DFT results

compound  space group  system  measured  functional  remark  result
ZrSiO₄  P2  -  ZrSiO4 (I41/amd): volume = 10.94 Å³/atom (diffraction)  DFT (r2SCAN)  -  cell volume per atom 19 Å³ per atom
ordered Ga₀.₅Al₀.₅P  P3m1  -  -  MACE-MPA-0+D3(BJ) (machine-learned potential)  -  compression modulus 93 GPa
PbTiO₄  Cmmm  (001) biaxial strain, ε = +1.2%  -  DFT (LDA)  -  longest Ti–X distance (X = first-shell neighbor) 1.973 Å; ε_⊥ (normal to the (001) plane) -0.838 %
ordered Cd₀.₅Hg₀.₅ClBr  P2₁/m  -  -  PET-OMat-S+D3(BJ) (machine-learned potential)  without LO-TO splitting  ω_max(Γ) 208 cm^-1
CuMgSe₂  R3m  under uniaxial strain of +1% in the [0001] direction  -  PET-OMat-S (machine-learned potential)  -  E_strain 0.376 meV per atom; uniaxial tensile stress (negative in compression) 0.481 GPa
PdCoOS  R3m  -  -  PET-MAD-S 1.6 (machine-learned potential)  -  cell volume per atom 13 Å³ per atom
MoS2  -  sheet, +4.5% biaxial strain in its plane  -  revTPSS  without LO-TO splitting  ω_max(Γ) 448 cm^-1
CaLa₂FeO₆  R3̄  -  -  PET-OMat-S (machine-learned potential)  -  cell volume per atom 13 Å³ per atom
HfWO5  C2  -  -  mBJ  doubtful  electron effective mass m* 3.30 mₑ
HgAsNI₂  Amm2  -  -  PBE0@PBE  -  calculated E_g (direct) 2.897 eV
TaVMoSi₆  P2  -  -  DFT-PBE  -  a-axis lattice constant 4.672 Å; b 6.488 Å; cell parameter along the c axis 4.681 Å; calculated density 6.674 g/cm³; average distance from each atom to its closest neighbor 2.519 Å; conventional unit cell angle β 119.5 deg
Mg₂GeO₄  Fd3̄m  -  -  DFT-PBEsol  -  electron effective mass m* 0.33 mₑ